Calculations on trigonal Li4Ag2Te3 [P-3m1, No. 164] with DFT-PBEsol yield a volume of 22.9 Å³/atom.
Calculations on tetragonal Ba3Sc2O5Cl2 [I4/mmm, No. 139] with GW (G0W0@r2SCAN) yield a calculated band gap of 5.82 eV.
With r2SCAN, of the electrons alone, we obtain for orthorhombic BaHgO2 [Pnnm, No. 58] a birefringence of 0.178 and a refractive index of 1.992.
Calculations on CsGa7 [R-3m] with r2SCAN, from the Fermi surface yield a mean plasma frequency of 2.55 eV.
Calculations on KSbS2 [C2/c] with r2SCAN, of the electrons alone yield a birefringence of 0.708 and a refractive index of 2.307.
Calculations on monoclinic Ag4SeS [P21/m, No. 11] with DFT-r2SCAN yield a mean electron effective mass of 0.41 m_e.
With DFT-r2SCAN, we obtain for tetragonal KGaAs [P4/nmm, No. 129] a width of the hyperbolic range of photon energy of 0.84 eV, a chroma C* of 11, a lightness L* of 71, a redness a* of -10, a yellowness b* of -5 and a least plasma energy over polarisations of 1.01 eV.
Calculations on hexagonal WMoSe4 [P-6m2, No. 187] with DFT-r2SCAN yield a density-of-states mass of the electrons of 2.08 mₑ, an electron mass in the lightest direction of 0.55 mₑ, an electrons' distance to the next band at their edge of 0.33 eV, a density-of-states mass of the holes of 1.86 mₑ, a hole mass in the lightest direction of 0.49 mₑ and a hole mass in the heaviest direction of 20.44 mₑ.
With r2SCAN+rVV10, we obtain for distorted antiperovskite Ca3AsN a volume of 21.0 Å³/atom. In experiments on Ca3AsN (Pnma), the volume is 21.54 Å³/atom (diffraction).
With r2SCAN+rVV10, we obtain for BaSbS2F [Pmn21] a density of 4.59 g/cm³, an energy above competing phases of 43 meV/atom and a cohesive energy of 4.37 eV/atom.
With DFT-r2SCAN, we obtain for orthorhombic Ga3Si5P2 [Pmm2, No. 25] a density of 3.33 g/cm³, an energy above competing phases of 39 meV/atom, a cohesive energy of 4.03 eV/atom and a states at Fermi level of 0.09 per eV per atom.
Calculations on cubic NbNiTl [F-43m, No. 216] with DFT-r2SCAN yield a density of 10.93 g/cm³, an energy above competing phases of 233 meV/atom and a cohesive energy of 4.30 eV/atom.
Calculations on cubic V6IrGa [Pm-3, No. 200] with DFT-r2SCAN yield a density of 8.79 g/cm³, a cohesive energy of 5.16 eV/atom and a states at Fermi level of 0.93 per eV per atom.
With anisotropic Eliashberg theory in PBEsol, we obtain for cubic BaZn [Pm-3m, No. 221] a superconducting temperature by anisotropic Eliashberg theory of 0.9 K.
Calculations on tetragonal Y2Au2Sn [P42/mnm, No. 136] with DFT-r2SCAN yield a density of 9.82 g/cm³, an energy above competing phases of 40 meV/atom, a cohesive energy of 4.59 eV/atom and a states at Fermi level of 0.33 per eV per atom.
With DFT-HSE06, we obtain for trigonal HgGeTeO6 [P312, No. 149] a calculated least direct gap of 3.19 eV.
With DFT-PBEsol, we obtain for tetragonal ThCoGe3 [I4mm, No. 107] a formation energy of -0.62 eV/atom.
Calculations on monoclinic Na2PtBr6 [P21/c, No. 14] with r2SCAN+rVV10 yield a formation energy of -1.01 eV/atom. As measured, Na2PtBr6 (phase not stated) has a formation enthalpy of -221.8 kcal/mol (298 K).
Calculations on monoclinic In6Te2Se7 [Cm, No. 8] with DFT-HSE06 yield a calculated band gap of 1.39 eV.
With r2SCAN+rVV10, we obtain for tetragonal ThReCN2 [P4/mmm, No. 123] a density of 12.33 g/cm³, a cohesive energy of 6.92 eV/atom and a states at Fermi level of 0.262 per eV per atom.
Calculations on hexagonal ZrBeGa [P-6m2, No. 187] with DFT-PBEsol yield a phonon-limited resistivity at 300 K along the best direction of 17.90 μΩ cm, a ratio of the highest to the lowest resistivity by direction of 1.48, a phonon-limited resistivity at 77 K by Ziman's formula of 3.20 μΩ cm, a rise of the phonon-limited resistivity with temperature at 300 K of 0.382 % per K, a Drude lifetime of the electrons at 300 K of 11.2 fs and a plasma energy in PBEsol of 4.38 eV.
With DFT-r2SCAN, we obtain for Lu2PdZn [Fm-3m] a volume of 20.3 Å³/atom.
Calculations on hexagonal CaY2Ga6 [P6/mmm, No. 191] with DFT-r2SCAN yield a net magnetic moment of 0.00 μB/atom.
With DFT-r2SCAN, we obtain for triclinic SrGa2SbH2 [P1, No. 1] (no spin) a formation energy of -0.45 eV/atom.
Calculations on monoclinic Sr2TiSnO6 [P21/c, No. 14] with DFT-HSE06 yield a calculated band gap of 4.75 eV.
With optB86b-vdW, we obtain for orthorhombic InCl [Cmcm, No. 63] a formation energy of -0.98 eV/atom. In the lab, InCl (P213) shows a formation enthalpy of -0.967 eV/atom (single crystal, 298 K).
With DFT-PBEsol, we obtain for cubic MgPd2Al [Fm-3m, No. 225] (wavelength: 633, thickness: 10) a least plasma energy over polarisations of 8.08 eV, a reflectance at 633 nm of 73 %, a plasmonic quality −ε1/ε2 at 633 nm of 1.75, a lightness L* of 79, a redness a* of 6 and a yellowness b* of 29.
With DFT-PBEsol, we obtain for ThBi [Fm-3m] a logarithmic mean energy of the phonons that couple, with spin-orbit coupling of 5.9 meV, a London penetration depth without defects, with spin-orbit coupling of 53 nm, a coherence length without defects, with spin-orbit coupling of 3702 nm and a product of λ and the phonons' mean square energy, with spin-orbit coupling of 29 meV².
Calculations on B2 RuSi with DFT-r2SCAN yield a formation energy of -0.65 eV/atom. When RuSi (phase not stated) is measured, the formation enthalpy is -0.347 eV/atom (298 K).
With DFT-r2SCAN, we obtain for kappa-Co3AlC [Pm-3m, No. 221] a bulk modulus of 224 GPa.
Calculations on orthorhombic Li4MnZr2Cl12 [Cmmm, No. 65] with r2SCAN+rVV10 yield a volume of 21.3 Å³/atom.
Calculations on orthorhombic NaGaH4 [Cmcm, No. 63] with DFT-HSE06 yield a calculated least direct gap of 6.22 eV.